Benchmark for Na2Y2O(BO3)2 (P21/c)

Volume
- expt.: 11.49 Å³/atom (diffraction)
- calculated, DFT (r2SCAN): 11.43 Å³/atom